Simulation summary

LDA (VWN) gives Mn5FeGe2 in Amm2 a magnetic moment per atom of 1.75 Bohr magnetons per atom. PBEsol predicts that LaMnSi2 in Cmcm (+2% biaxial strain in the (010) plane, other dimensions held) has a magnetic moment per atom of 0.45 Bohr magnetons per atom. Experiment gives unstrained LaMnSi2 (Cmcm) a saturation moment per atom of 0.45 μB (powder, 4.2 K, magnetisation extrapolated to infinite field).